Simulation summary

SnNbS2 in P-6m2 / GGA-PBEsol / cell volume per atom: 20 Å³/atom; vs lab value: SnNbS2 (P63/mmc): volume = 20.78 Å³/atom (diffraction)
low-temperature Tl$_3$PbBr$_5$ / r2SCAN+rVV10 / crystal density: 6.98 g cm⁻³ / decomposition energy ΔE$_d$ (compound minus competing phases): -3 meV atom⁻¹ / cohesion energy: 2.95 eV per atom; vs lab value: density = 6.8 g/cm³ (orthorhombic)
rhombohedral Ag$_2$TeBr$_6$ in R$\bar{3}$ / r2SCAN+D4 / effective hole mass m$_h$* along the direction of largest mass: 4.45 m_e / density of states effective mass of holes m$_{dh}$: 9.24 m_e / splitting between the top two valence bands at the VBM: 0.11 eV / closest approach in energy of the top valence band to the next lower band around the VBM: 0.00 eV / mean in-plane effective mass of holes m$_h$*: 2.70 m_e
orthorhombic LuScO$_2$I$_2$ in Pma2 / optB86b-vdW / crystal density: 6.20 g cm⁻³
ZnIBr3 in Fddd / G0W0 from r2SCAN / calculated difference between the direct and fundamental G0W0 band gaps without excitonic effects: 0.00 eV
orthorhombic Cs$_2$HgCl$_4$ in Pnma / the Bethe-Salpeter equation (on r2SCAN's bands) / S$_1$ exciton binding energy (BSE): 1.241 eV / E(first bright exciton) − E(S$_1$): 0.000 meV / energy difference ΔE between the first non-dark singlet state and the lowest singlet state: 0.000 meV / total oscillator strength density of the lowest-lying bright exciton: 0.67 per nm³ / f$_{osc}$ (first bright exciton, optimal polarization): 2.0 per nm³ / energy of the lowest singlet exciton relative to the lowest triplet: 644.6 meV
rhombohedral ordered Rb$_{0.5}$K$_{0.5}$TaO$_3$ in R3m / r²SCAN / formation energy from the elements: -2.9 eV per atom
beta-SbO$_2$ / r²SCAN / effective hole mass m$_h$* along the direction of largest mass: 6.37 m_e / splitting between the top two valence bands at the VBM: 0.48 eV / smallest vertical gap to the next band up among states near the conduction band edge: 1.18 eV / closest approach in energy of the top valence band to the next lower band around the VBM: 0.37 eV / larger of the average electron and hole effective masses: 1.87 m_e / heavier-to-lighter carrier mean effective mass ratio: 2.29
monoclinic AuGeP in Cc / optB86b-vdW / cell volume per atom: 20 Å³/atom
rhombohedral CuNbCl$_6$ in R$\bar{3}$ / r²SCAN / cell volume per atom: 23 Å³/atom
tetragonal SmBiV$_2$O$_8$ in I$\bar{4}$m2 / GGA-PBEsol / high-frequency dielectric constant: 5.02 / lowest zone-center optical phonon frequency: 78 cm⁻¹ / highest zone-centre vibrational frequency including the LO shift: 929 cm⁻¹ / negative-permittivity bandwidth in the 770–1250 cm⁻¹ range: 104 cm⁻¹
tetragonal KTl$_4$ in I4/mmm / r²SCAN / α$_{sol}$ (flat surface): 38 % / localised surface plasmon Q factor (−ε$_1$/ε$_2$) for 800 nm light: 0.31 / reflectance at 800 nm: 69 % / T$_{vis}$ (daylight, 10 nm thick film): 38 % / variation of reflectance R with polarisation at 800 nm: 16 points / ω$_p$,mid/ω$_p$,max (principal values): 1
cubic CsNbN$_2$ in Fd$\bar{3}$m / r²SCAN / formation energy from the elements: -1.0 eV per atom
monoclinic CsAs$_2$F$_7$ in C2 / DD-r2SCANH with spin-orbit coupling / DD-r²SCANH direct–fundamental gap difference E$_g$,dir − E$_g$: 0.02 eV
tetragonal Pb$_2$SnF$_6$ in I4/mmm / r2SCAN+rVV10 / cell volume per atom: 17 Å³/atom
rhombohedral SnSb in R3m / r2SCAN+rVV10 / α$_{sol}$ (flat surface): 12 % / localised surface plasmon Q factor (−ε$_1$/ε$_2$) for 633 nm light: 2.05 / reflectance at 633 nm: 87 % / T$_{vis}$ (daylight, 10 nm thick film): 16 % / variation of reflectance R with polarisation at 633 nm: 1 points / ⟨ε$_2$^inter⟩ (λ = 800–2500 nm): 89.1